{"formula": "GeSc2Te4", "sg": "I-4m2, No. 119", "xc": "GGA-PBE", "cell parameter a [angstrom]": 5.920, "unit cell dimension c [angstrom]": 11.73}
{"formula": "ordered SnS0.5Se0.5", "sg": "Pmn21, No. 31", "case": "Cl-for-S substitution (Cl_S), 1 of 8 replaced", "xc": "r2SCAN+rVV10", "cell parameter a [angstrom]": 4.024, "unit-cell parameter b [angstrom]": 11.45, "unit cell dimension c [angstrom]": 4.505, "average nearest-neighbor distance at the 3-coordinate dopant site [angstrom]": 2.908, "volume change per atom [%]": -0.151}
{"formula": "ordered Ga0.4Al0.6Sb", "sg": "Cm, No. 8", "xc": "GGA-PBE", "cell parameter a [angstrom]": 14.60, "unit-cell parameter b [angstrom]": 4.408, "unit cell dimension c [angstrom]": 10.78}
{"formula": "SnGe3Se2Te2", "sg": "Pm", "xc": "GGA-PBE", "cell parameter a [angstrom]": 6.080, "unit-cell parameter b [angstrom]": 4.176, "unit cell dimension c [angstrom]": 8.608, "crystal density [g/cc]": 5.708, "average nearest-neighbor distance [angstrom]": 2.762, "angle β between the conventional lattice vectors a and c [°]": 93.74}
{"formula": "YSc2N3", "sg": "P-3m1", "xc": "GGA-PBEsol", "cell parameter a [angstrom]": 3.256, "unit cell dimension c [angstrom]": 15.95}
{"formula": "Ti3Nb2N5", "sg": "C2/m", "case": "O substituting for N (site 3 of 3), 1 in 15", "xc": "GGA-PBEsol", "cell parameter a [angstrom]": 10.10, "unit-cell parameter b [angstrom]": 3.022, "unit cell dimension c [angstrom]": 7.395, "average nearest-neighbor distance at the 6-coordinate dopant site [angstrom]": 2.256, "volume change per atom [%]": 0.394}
{"formula": "Ga3Hf5", "sg": "P63/mcm, No. 193", "case": "Nb-for-Hf substitution (Nb_Hf) (15-fold site), Nb doping level: 10%", "xc": "GGA-PBE", "cell parameter a [angstrom]": 8.003, "unit cell dimension c [angstrom]": 5.658, "average nearest-neighbor distance at the 15-coordinate dopant site [angstrom]": 3.230, "volume change per atom [%]": -1.507}
{"formula": "Ta2PdS6", "sg": "C2/m", "xc": "PBE+D3(BJ)", "cell parameter a [angstrom]": 11.58, "unit-cell parameter b [angstrom]": 3.247, "unit cell dimension c [angstrom]": 9.840, "crystal density [g/cc]": 6.530, "average nearest-neighbor distance [angstrom]": 2.404, "angle β between the conventional lattice vectors a and c [°]": 114.7, "measured": "a = 11.787, b = 3.272, c = 9.971 Å (diffraction, on the paper's own axes)"}